Q: What does HSE06+SOC give for conduction electrons in barium hafnium titanium oxide (Ba₂HfTiO₆) (space group P4mm)?
A: The Seebeck coefficient (1e+18 cm⁻³ doping, 900 K) is -658 uV/K, the Seebeck coefficient (1e+19 cm⁻³ doping, 900 K) is -460 uV/K, the Seebeck coefficient (1e+20 cm⁻³ doping, 900 K) is -270 uV/K and the Seebeck coefficient (1e+21 cm⁻³ doping, 900 K) is -126 uV/K.

Task: estimate the r2SCAN result for scandium oxide (Sc₄O) (space group Cmce).
Answer: RMS atomic displacement (Sc, a axis, 298 K) 0.084 Å, √⟨u_b²⟩ of Sc at 298 K 0.082 Å, rms displacement of Sc along c at 298 K 0.090 Å, RMS atomic displacement (O, a axis, 298 K) 0.088 Å, √⟨u_b²⟩ of O at 298 K 0.086 Å and rms displacement of O along c at 298 K 0.082 Å

Task: estimate the r2SCAN result for the Ca 2p core level of calcium titanium fluoride (CaTiF₆) (space group Fm3̄m) (reference: calcium, in space group 225).
Answer: EB referred to the valence-band maximum (VBM) 343.29 eV, core-level shift -2.91 eV, core-level shift excluding final-state screening -6.93 eV and screening contribution to the core-level shift 4.01 eV

Q: What does r²SCAN+rVV10 give for BaCuScTe₂Se (space group Cmcm)?
A: The Ba phonon band center is 84 cm-1, the Cu phonon band center is 111 cm-1, the Sc phonon band center is 170 cm-1, the Te phonon band center is 105 cm-1 and the Se phonon band center is 140 cm-1.

Q: What does r2SCAN give for half-Heusler VCoGe?
A: The largest thickness-shear coupling k² is 7.0 %, the maximum e31,f is 1.85 C m⁻² and the maximum piezoelectric energy-harvesting figure of merit (FOM) is 9.3 GPa.

Task: estimate the r²SCAN+U result for magnesium nickel manganese oxide (MgNiMn₃O₈) (space group R3̄m).
Answer: rms displacement of O along c at 298 K 0.074 Å and rms displacement of O perpendicular to c at 298 K 0.066 Å

Task: estimate the r2SCAN result for YScZn2Sn2 (space group P63/mmc).
Answer: λe-ph 0.12, percentage of the electron-phonon coupling constant λ from the three lowest branches 11 %, Tc 0.00 K, Tc (anisotropic) 0.00 K, renormalized Sommerfeld coefficient γ0(1 + λep) 2.5 mJ/(K² mol of formula units) and N(EF) for both spins 0.16 per eV per atom

Q: What does r²SCAN+U give for magnesium nickel oxide (Mg₃NiO₄) (space group Pm3̄m)?
A: The phonon free energy Fph(50 K) is 71 meV/atom, the phonon free energy Fph(100 K) is 70 meV/atom, the phonon free energy Fph(200 K) is 65 meV/atom, the phonon free energy Fph(298 K) is 54 meV/atom, the phonon free energy Fph(600 K) is -17 meV/atom and the phonon free energy Fph(1000 K) is -167 meV/atom.

Q: What does HSE06 give for VOF₃ (space group P2₁/c)?
A: The electronic contribution to the dielectric constant is 2.50, the index of refraction is 1.58, the birefringence is 0.037, the sub-bandgap reflectance is 0.051 and the electronic polarizability αe is 5.05 Å³ per formula unit.

Task: estimate the HSE06+SOC result for conduction electrons in SrSn(PO₄)₂ (space group C2/c).
Answer: Seebeck coefficient (1e+18 cm⁻³ doping, 300 K) -437 uV/K, Seebeck coefficient (1e+19 cm⁻³ doping, 300 K) -244 uV/K, Seebeck coefficient (1e+20 cm⁻³ doping, 300 K) -87 uV/K and Seebeck coefficient (1e+21 cm⁻³ doping, 300 K) -21 uV/K

Task: estimate the r²SCAN+U result for zirconium vanadium oxide (ZrV₃O₉) (space group Cc) (remark: without LO-TO splitting).
Answer: top zone-centre optical mode 1018 cm-1

Q: What does r²SCAN+SOC give for electrons in CdZnSi2As4 (space group I-4)?
A: The Seebeck coefficient (1e+18 cm⁻³ doping, 300 K) is -223 uV/K, the Seebeck coefficient (1e+19 cm⁻³ doping, 300 K) is -120 uV/K, the Seebeck coefficient (1e+20 cm⁻³ doping, 300 K) is -77 uV/K and the Seebeck coefficient (1e+21 cm⁻³ doping, 300 K) is -44 uV/K.

Task: estimate the r²SCAN+U and HSE06 result for Li3Ni2SbO6 (space group C2/m).
Answer: wavenumber ν̃ of the most intense IR line 357 cm-1, integrated intensity of the strongest infrared absorption band 1554 km/mol, total infrared intensity 6861 km/mol and wavenumber of the highest-lying longitudinal polar phonon 690 cm-1

Task: estimate the r2SCAN result for carrollite (CuCo₂S₄).
Answer: λe-ph 0.53, percentage of the electron-phonon coupling constant λ from the three lowest branches 27 %, Tc 2.1 K, Tc (anisotropic) 2.1 K, McMillan superconducting critical temperature 2.5 K and critical temperature Tc estimated with the Allen–Dynes equation 2.5 K
As measured, CuCo2S4 (Fd-3m) has a superconducting temperature of 4.2 K (by resistivity, susceptibility and heat capacity, on a polycrystal).

Q: What does r2SCAN give for PdSi4P4 (space group P1) (remark: may be too low, without LO-TO splitting)?
A: The maximum phonon frequency is 507 cm-1.

Q: What does r²SCAN and r²SCAN+rVV10 give for Ca4As2Te (space group Fd-3m)?
A: The wavenumber of the highest-lying longitudinal polar phonon is 252 cm-1.